Calculated properties

PET-MAD-S 1.6+D3(BJ) (machine-learned potential) run on monoclinic Sc2AlIn3N6 [Cm] finished: formation energy = -0.95 eV/atom
SevenNet-l3i5+D3(BJ) (machine-learned potential) run on α-quartz germanium oxide finished: formation energy = -1.65 eV/atom; vs experiment: formation enthalpy = -132.58 kcal/mol (hexagonal, 298 K, fluorine bomb calorimetry)
LDA run on monoclinic ordered W0.5Mo0.5S1.5Te0.5 [Pm] (remark: doubtful: it includes the strain energy of another functional's geometry) finished: formation energy = -0.83 eV/atom
PET-OMAD-S (machine-learned potential) run on CuSe [P4/nmm] (remark: doubtful: it includes the strain energy of another functional's geometry) finished: formation energy = -0.09 eV/atom; vs experiment: CuSe (P63/mmc): formation enthalpy = -33.5 kJ/mol, or -0.1736 eV/atom (powder, 298.15 K, EMF)
PBEsol run on cubic VPt3 [Pm-3m] finished: formation energy = -0.45 eV/atom; vs experiment: VPt3 (I4/mmm): formation enthalpy = -110 kJ/mol (direct synthesis calorimetry at 1473 K)
PBEsol run on orthorhombic TiNbSi4 [F222] finished: formation energy = -0.67 eV/atom
PBEsol run on monoclinic TaNb2VP4 [Cm] finished: formation energy = -1.02 eV/atom
MACE-MPA-0+D3(BJ) (machine-learned potential) run on hexagonal indium(II) telluride (InTe) [P63/mmc], two-dimensional (2D) nanosheet, 1-layer-thick film finished: formation energy = -0.20 eV/atom